Calculations on tetragonal Fe2CoCu (space group P4/mmm, No. 123) with r²SCAN yield an average volume per atom of 11.7 Å³/atom.
With r²SCAN, we obtain for rhombohedral W2CuSn (space group R-3m, No. 166) an average volume per atom of 17.7 Å³/atom.
With r²SCAN+rVV10, we obtain for rhombohedral ZrO(C2O4) (space group R-3m, No. 166) an average volume per atom of 16.4 Å³/atom.
With r²SCAN, we obtain for trigonal ZnAlN (space group P3, No. 143) an average volume per atom of 12.1 Å³/atom.
Calculations on TiTa3C (space group P4/nmm) with r²SCAN yield an average volume per atom of 15.2 Å³/atom.
Calculations on orthorhombic Hf3N4 (space group Pnma, No. 62) with r²SCAN yield an average volume per atom of 11.5 Å³/atom. In experiments on Hf3N4 (I-43d), the volume is 10.75 Å³/atom (diffraction).
With r²SCAN, we obtain for rhombohedral Mn3Ir8PtB4 (space group R3m, No. 160) an average volume per atom of 12.5 Å³/atom.
Calculations on rhombohedral GaGeTe (space group R-3m, No. 166) with vdW-DF3-opt2 yield an average volume per atom of 28.1 Å³/atom.
With HSE06, we obtain for hexagonal CuFeRh2O5 (space group P-6m2, No. 187) an average volume per atom of 11.2 Å³/atom.
Calculations on orthorhombic Na2MgMoO4 (space group Pmn21, No. 31) with r²SCAN yield an average volume per atom of 12.8 Å³/atom.
Calculations on tetragonal ZrMnAu2 (space group P4/mmm, No. 123) with r²SCAN yield an average volume per atom of 18.1 Å³/atom.
With r²SCAN+rVV10, we obtain for monoclinic CdInBiTe (space group P2/m, No. 10) an average volume per atom of 35.0 Å³/atom.
With r²SCAN+U, we obtain for orthorhombic FeVO3 (space group Pna21, No. 33) an average volume per atom of 10.7 Å³/atom.
Calculations on Au2TiSi (space group P21/m) with r²SCAN yield an average volume per atom of 16.3 Å³/atom.
Calculations on Ga3Ge2 (space group R-3m) with r²SCAN yield an average volume per atom of 22.1 Å³/atom.
With r²SCAN+rVV10, we obtain for hexagonal RuSi (space group P63/mmc, No. 194) an average volume per atom of 16.6 Å³/atom.